Calculated properties

At the r²SCAN level, ferrite (iron) shows a net moment of 2.65 μB/atom. Experiment gives Fe (Im-3m) a saturation moment per atom of 2.2 μB (bcc).

At the PBEsol level, GaNi$_3$Si$_5$ in Imm2 shows a net moment of 0.00 μB/atom.

According to r²SCAN, BaBiKO$_6$W in R3 has a net moment of 0.00 μB/atom.

At the PBEsol level, In$_7$O$_{32}$PdSV$_7$ in P1 shows a net moment of 0.00 μB/atom.

According to r²SCAN+rVV10, HgCdTeSe in I212121 has a net moment of 0.00 μB/atom.

At the PBEsol level, Si$_3$Y$_5$ in I4/mcm shows a net moment of 0.00 μB/atom.

According to r²SCAN+U, KLi8CuCo5Si5O20 in Cc has a net moment of 0.00 μB/atom.

According to HSE06, rutile titanium dioxide in P4$_2$/mnm has a net moment of 0.00 μB/atom.

According to r²SCAN, C$_6$CsN$_6$RuSc in F$\bar{4}$3m has a net moment of 0.00 μB/atom.

At the r²SCAN level, Au$_6$MgPd in Fm$\bar{3}$m shows a net moment of 0.00 μB/atom.

At the r²SCAN level, La$_2$O$_7$RhTa in Imma shows a net moment of 0.00 μB/atom.

According to r²SCAN+U, Bi$_3$CoNi$_2$O$_8$ in Pmc2$_1$ has a net moment of 0.00 μB/atom.

At the PBEsol level, Al$_2$AuLu in P4/mmm shows a net moment of 0.00 μB/atom.

According to r²SCAN, La$_{23}$O$_{48}$Ru in Pm (remark: the magnetic order is undecided) has a net moment of 0.04 μB/atom.

According to r²SCAN, Nb8W7Si3B6 in I4/mcm has a net moment of 0.00 μB/atom.

At the r²SCAN+rVV10 level, In$_7$Pd$_6$Rh$_2$Zn in P4/mmm shows a net moment of 0.00 μB/atom.

At the r²SCAN level, BaCaSi in Pnma shows a net moment of 0.00 μB/atom.

At the HSE06 level, KLaNiO$_6$W in P2$_1$/m shows a net moment of 0.00 μB/atom.

At the r²SCAN level, CuGaPt$_2$ in I4/mmm shows a net moment of 0.00 μB/atom.

At the r²SCAN level, AlCuNi$_2$ in Fm$\bar{3}$m (remark: the magnetic order is undecided) shows a net moment of 0.08 μB/atom.

At the r²SCAN level, Pt$_5$U in F$\bar{4}$3m (remark: the magnetic order is undecided) shows a net moment of 0.20 μB/atom.

According to r²SCANh, AsIr$_{15}$La$_{16}$O$_{48}$ in P1 has a net moment of 0.00 μB/atom.

At the PBEsol level, CsGe$_4$Nb$_{16}$Te$_{16}$ in P4/m shows a net moment of 0.00 μB/atom.

At the r²SCAN0 level, BiMg$_{15}$O$_{32}$ScSi$_7$ in Cm shows a net moment of 0.00 μB/atom.